Simulation summary

formula	space group	case	functional	result	measured
cubic perovskite BRh₃Sc	-	-	DFT (PBEsol)	ν (Hill average) 0.286; polycrystalline longitudinal elastic wave velocity v_l 6.375 km s⁻¹; shear sound speed (polycrystalline) 3.491 km s⁻¹; Debye characteristic temperature from elastic data 486.6 K	-
rock-salt SeSr	-	uniaxial strain ε = -0.8% along [110]	DFT (PBEsol)	ν (Hill average) 0.237; polycrystalline longitudinal elastic wave velocity v_l 4.279 km s⁻¹; shear sound speed (polycrystalline) 2.512 km s⁻¹; Debye characteristic temperature from elastic data 267.9 K	-
wurtzite BN	-	-0.8% (112̄0) biaxial strain	DFT (PBEsol)	ν (Hill average) 0.131; polycrystalline longitudinal elastic wave velocity v_l 16.24 km s⁻¹; shear sound speed (polycrystalline) 10.59 km s⁻¹; Debye characteristic temperature from elastic data 1923 K	unstrained BN (cubic, F-43m): Poisson's ratio 0.12; unstrained BN (w-BN (wurtzite), P63mc): Debye temperature 1460 K; unstrained BN (wurtzite, P63mc): longitudinal speed of sound 16000 m/s (orientational average, inelastic X-ray scattering), transverse speed of sound 11450 m/s (orientational average, inelastic X-ray scattering)
GaN₂Y	P4̄m2	-0.75% (110) biaxial strain	DFT (PBEsol)	ν (Hill average) 0.393; polycrystalline longitudinal elastic wave velocity v_l 5.831 km s⁻¹; shear sound speed (polycrystalline) 2.450 km s⁻¹; Debye characteristic temperature from elastic data 339.1 K	-
Na2Te	Fm-3m	-	DFT (PBEsol)	ν (Hill average) 0.264; polycrystalline longitudinal elastic wave velocity v_l 3.418 km s⁻¹; shear sound speed (polycrystalline) 1.936 km s⁻¹; Debye characteristic temperature from elastic data 202.4 K	-
rock-salt PbTe	Fm3̄m	-	DFT (PBEsol)	ν (Hill average) 0.248; polycrystalline longitudinal elastic wave velocity v_l 3.130 km s⁻¹; shear sound speed (polycrystalline) 1.812 km s⁻¹; Debye characteristic temperature from elastic data 185.9 K	Poisson's ratio 0.28 (rock salt, ultrasonic sound velocity), longitudinal speed of sound 2910 m/s, or 2.91 km/s (rock-salt, ultrasonic), transverse speed of sound 1600 m/s (NaCl type), Debye temperature 125 K (cubic, single crystal)
rock-salt BaO	Fm-3m	-	DFT (PBEsol)	ν (Hill average) 0.293; polycrystalline longitudinal elastic wave velocity v_l 4.573 km s⁻¹; shear sound speed (polycrystalline) 2.475 km s⁻¹; Debye characteristic temperature from elastic data 299.6 K	Poisson's ratio 0.282 (rock salt, 280 K, adiabatic, Hill average of single-crystal constants, ultrasonic pulse), longitudinal speed of sound 4.489 km/s (rock salt, 280 K, adiabatic, Hill average of single-crystal constants, ultrasonic pulse), transverse speed of sound 2.476 km/s (rock salt, 296 K, adiabatic, Hill average of single-crystal constants, ultrasonic pulse), Debye temperature 291.6 K (rock salt, 298 K, from elastic constants, Hill average of single-crystal constants)
rock-salt CaSe	Fm3̄m	-	DFT (PBEsol)	ν (Hill average) 0.227; polycrystalline longitudinal elastic wave velocity v_l 5.028 km s⁻¹; shear sound speed (polycrystalline) 2.989 km s⁻¹; Debye characteristic temperature from elastic data 336.1 K	-
zinc-blende BP	F4̄3m	-	DFT (PBE)	ν (Hill average) 0.124; calculated Vickers hardness (empirical relation) 24.49 GPa; polycrystalline longitudinal elastic wave velocity v_l 11.31 km s⁻¹; shear sound speed (polycrystalline) 7.411 km s⁻¹; Debye characteristic temperature from elastic data 1063 K	Poisson's ratio 0.19, Vickers hardness 28 GPa (polycrystal, load 10 N, Vickers microhardness), Debye temperature 980 K (sphalerite, approximate, low-temperature form)
antifluorite Li₂Te	Fm3̄m	uniaxial strain ε = +1.2% along [111]	DFT (PBEsol)	ν (Hill average) 0.215; polycrystalline longitudinal elastic wave velocity v_l 3.839 km s⁻¹; shear sound speed (polycrystalline) 2.314 km s⁻¹; Debye characteristic temperature from elastic data 269.8 K	-
rock-salt ClK	-	-	DFT (PBE)	ν (Hill average) 0.265; polycrystalline longitudinal elastic wave velocity v_l 3.913 km s⁻¹; shear sound speed (polycrystalline) 2.212 km s⁻¹; Debye characteristic temperature from elastic data 230.4 K	Poisson's ratio 0.274 (300 K, isotropic average from elastic constants), longitudinal speed of sound 3.92 km/s (300 K, isotropic average from single-crystal constants), transverse speed of sound 2.18 km/s (sylvite, isotropic polycrystal average), Debye temperature 233 K
F₂Hg	Fm3̄m	-	PET-OMAD-S (machine-learned potential)	ν (Hill average) 0.468; polycrystalline longitudinal elastic wave velocity v_l 3.493 km s⁻¹; shear sound speed (polycrystalline) 0.864 km s⁻¹; Debye characteristic temperature from elastic data 121.4 K	-
rock-salt BaS	Fm-3m	at 1 GPa	DFT-LDA	ν (Hill average) 0.282; polycrystalline longitudinal elastic wave velocity v_l 4.492 km s⁻¹; shear sound speed (polycrystalline) 2.475 km s⁻¹; Debye characteristic temperature from elastic data 263.0 K	-
rock-salt BaTe	Fm3̄m	-	DFT (PBEsol)	ν (Hill average) 0.267; polycrystalline longitudinal elastic wave velocity v_l 3.260 km s⁻¹; shear sound speed (polycrystalline) 1.839 km s⁻¹; Debye characteristic temperature from elastic data 175.5 K	-
AlSb	F4̄3m	-	DFT (PBEsol)	ν (Hill average) 0.274; calculated Vickers hardness (empirical relation) 4.339 GPa; polycrystalline longitudinal elastic wave velocity v_l 4.679 km s⁻¹; shear sound speed (polycrystalline) 2.613 km s⁻¹; Debye characteristic temperature from elastic data 280.8 K	Poisson's ratio 0.268 (isotropic average of measured elastic constants), Knoop hardness 4 GPa, longitudinal speed of sound 4.85 km/s (298 K), transverse speed of sound 2.84 km/s, Debye temperature 292 K
B1 BrLi	-	-	DFT (PBE)	ν (Hill average) 0.241; polycrystalline longitudinal elastic wave velocity v_l 3.703 km s⁻¹; shear sound speed (polycrystalline) 2.163 km s⁻¹; Debye characteristic temperature from elastic data 259.2 K	Poisson's ratio 0.267 (single crystal, 300 K), longitudinal speed of sound 3.622 km/s (NaCl structure, polycrystal, derived from elastic constants and density, VRH average), transverse speed of sound 2.072 km/s (NaCl structure, polycrystal, derived from elastic constants and density, VRH average), Debye temperature 340 K
sperrylite (As₂Pt)	-	-	DFT (PBEsol)	ν (Hill average) 0.255; polycrystalline longitudinal elastic wave velocity v_l 5.120 km s⁻¹; shear sound speed (polycrystalline) 2.936 km s⁻¹; Debye characteristic temperature from elastic data 371.4 K	Debye temperature 325 K (approximate)
fluorite-type SrCl2	Fm-3m	-	DFT-LDA	ν (Hill average) 0.332; polycrystalline longitudinal elastic wave velocity v_l 4.458 km s⁻¹; shear sound speed (polycrystalline) 2.238 km s⁻¹; Debye characteristic temperature from elastic data 251.7 K	Poisson's ratio 0.328 (fluorite, 300 K, Hill average from single-crystal constants, resonance), longitudinal speed of sound 4.152 km/s (fluorite, single crystal, 300 K, isotropic Hill average from single-crystal elastic constants, ultrasonic pulse), transverse speed of sound 2.173 km/s (fluorite, 298 K, isotropic Hill average from single-crystal constants, Brillouin scattering elastic constants), Debye temperature 238.4 K (fluorite, 300 K, from elastic constants, Hill average from single-crystal constants)
Na2O	Fm-3m	-	DFT (PBE)	ν (Hill average) 0.226; polycrystalline longitudinal elastic wave velocity v_l 6.044 km s⁻¹; shear sound speed (polycrystalline) 3.597 km s⁻¹; Debye characteristic temperature from elastic data 485.3 K	-
zinc-blende AlAs	-	at 8 GPa	DFT (PBEsol)	ν (Hill average) 0.329; polycrystalline longitudinal elastic wave velocity v_l 6.233 km s⁻¹; shear sound speed (polycrystalline) 3.148 km s⁻¹; Debye characteristic temperature from elastic data 381.9 K	AlAs (F-43m) at ambient pressure: Poisson's ratio 0.27, longitudinal speed of sound 5.7 km/s (approximate, derived from GaAs/AlAs superlattice line frequencies with elastic model, along growth axis, Raman folded acoustic phonons); AlAs (sphalerite, F-43m) at ambient pressure: Debye temperature 417 K
cubic Ca₂Ge	-	-	DFT (PBEsol)	ν (Hill average) 0.228; polycrystalline longitudinal elastic wave velocity v_l 5.009 km s⁻¹; shear sound speed (polycrystalline) 2.972 km s⁻¹; Debye characteristic temperature from elastic data 315.2 K	-
cubic Laves phase Ni₂Y	-	-	DFT-LDA	ν (Hill average) 0.328; polycrystalline longitudinal elastic wave velocity v_l 5.269 km s⁻¹; shear sound speed (polycrystalline) 2.666 km s⁻¹; Debye characteristic temperature from elastic data 367.7 K	Ni2Y (F-43m): Debye temperature 295 K (polycrystal, calorimetric, Cp/T against T² below 4 K)
cubic Rb₂S	-	-	DFT (PBEsol)	ν (Hill average) 0.307; polycrystalline longitudinal elastic wave velocity v_l 3.110 km s⁻¹; shear sound speed (polycrystalline) 1.640 km s⁻¹; Debye characteristic temperature from elastic data 163.5 K	-
cubic perovskite BaO₃Sn	-	at 20 GPa	DFT (PBEsol)	ν (Hill average) 0.275; polycrystalline longitudinal elastic wave velocity v_l 7.228 km s⁻¹; shear sound speed (polycrystalline) 4.025 km s⁻¹; Debye characteristic temperature from elastic data 571.9 K	BaO3Sn (Pm-3m) at ambient pressure: longitudinal speed of sound 6373 m/s (ceramic, 95% dense, ultrasonic pulse-echo), transverse speed of sound 3814 m/s (ceramic, 95% dense, ultrasonic pulse-echo); BaO3Sn (cubic, Pm-3m) at ambient pressure: Poisson's ratio 0.22 (ceramic), Debye temperature 497 K (single crystal, calorimetric)